formula & space group & system & functional & remark & result & observed \\
\hline
CdCl$_{2}$ & - & two-dimensional (2D) nanosheet & r²SCAN & - & lattice constant a 3.857 Å; average distance from each atom to its closest neighbor 2.652 Å; thickness excluding van der Waals radii 2.880 Å & - \\
tetragonal LiFeS$_{2}$ & No. 122 & - & PET-OMat-S (machine-learned potential) & - & C44 14.27 GPa; Hill-averaged Poisson ratio 0.382; polycrystalline P-wave velocity 4.700 km s⁻¹; transverse acoustic velocity v$_{T}$ in polycrystalline form 2.056 km s⁻¹; Debye temperature from elastic constants 261.0 K & - \\
orthorhombic La$_{2}$BiTe & No. 47 & - & PBEsol & - & V/N 34.0 Å³ per atom & - \\
rhombohedral Ag$_{3}$Ni$_{3}$Al & No. 160 & - & PBEsol & - & enthalpy of formation 0.02 eV per atom & - \\
monoclinic ordered LaP$_{0.8}$Sb$_{0.2}$ & No. 12 & (001) biaxial strain, ε$_{∥}$ = +1%, ε$_{⊥}$ = 0 & PBEsol & - & average distance from each atom to its closest neighbor 2.992 Å; min. Sb–1NN distance 3.145 Å; distance from antimony to the furthest atom in its first coordination sphere 3.188 Å & - \\
Al2Ga2S5Se & C2 & - & PBEsol & - & electron effective mass m* 0.43 mₑ & - \\
tetragonal Ti$_{3}$Mo$_{5}$ & No. 123 & biaxial ε$_{∥}$ = -2.4%, (110) plane & r²SCAN & - & strain along the (110) plane normal 2.994 % & - \\
monoclinic Mo$_{3}$Nb$_{7}$ & No. 12 & at the lattice parameters of Ta$_{3}$Nb$_{7}$ & r²SCAN & - & D(E) averaged from about 0.2 eV below to about 0.2 eV above E$_{F}$ 1.011 states/eV per atom & - \\
tetragonal Zr$_{2}$Ir & No. 140 & - & PBEsol & - & enthalpy of formation -0.68 eV per atom & - \\
CaLiGa3 & I-4m2 & - & PET-MAD-S 1.6 (machine-learned potential) & - & lowest zone-centre optic mode frequency (negative when imaginary) 90.62 1/cm & - \\
orthorhombic ordered Ga$_{0.25}$Al$_{0.75}$P & No. 25 & biaxial ε$_{∥}$ = -0.75%, (100) plane & PBEsol & - & distance from gallium to the furthest atom in its first coordination sphere 2.358 Å; strain along the (100) plane normal 0.496 % & - \\
orthorhombic Sr$_{2}$HfS$_{4}$ & No. 55 & - & r²SCAN & - & electron effective mass m* 0.59 mₑ & - \\
MnPt3Ni12 & P4/mmm & - & HISS & - & calculated electronic band gap 0.00 eV & - \\
cubic HfAuCu$_{4}$ & No. 216 & - & rev-vdW-DF2 & doubtful: it includes the strain energy of another functional's geometry & enthalpy of formation -0.27 eV per atom & - \\
TaPt3 & Pm-3m & - & PET-OMat-S (machine-learned potential) & - & bulk modulus B 282 GPa & - \\
orthorhombic Au$_{2}$Cu$_{3}$NiSn$_{2}$ & No. 38 & - & PBEsol & - & lowest zone-centre optic mode frequency (negative when imaginary) 38.43 1/cm & - \\
monoclinic CaZn$_{2}$S$_{3}$ & No. 12 & - & r²SCAN & without LO-TO splitting & highest-frequency Γ mode without LO–TO splitting 313 1/cm & - \\
hexagonal Y$_{3}$PdIn$_{5}$ & No. 189 & ε_[1-100] = +1.5%, uniaxial & HISS & - & calculated electronic band gap 0.00 eV & - \\
HI & Pnma & - & r2SCAN+D3(BJ) & - & V/N 28.5 Å³ per atom & HI (C2/c): volume 28.91 Å³/atom (diffraction) \\
β-SnS & Cmcm & +1.6% uniaxial strain along [010] & r2SCAN+rVV10 & - & distance from tin to the furthest atom in its first coordination sphere 2.891 Å; avg. transverse strain ε$_{T}$ -0.131 % & - \\
monoclinic Sn$_{2}$HgZnS$_{4}$ & No. 8 & - & MACE-MPA-0 (machine-learned potential) & without LO-TO splitting & highest-frequency Γ mode without LO–TO splitting 295 1/cm & - \\
Pb3Sn2CdTe6 & C2/m & at 1 GPa & HSE06 & - & V/N 31.9 Å³ per atom & - \\
Hf4CoP & P4/mcc & -2.25% uniaxial strain along [001], other dimensions held & PBEsol & doubtful & strain energy per atom 6.738 meV atom⁻¹ & - \\
tetragonal YIrAl$_{6}$ & No. 123 & - & r2SCAN-L & - & enthalpy of formation -0.53 eV per atom & - \\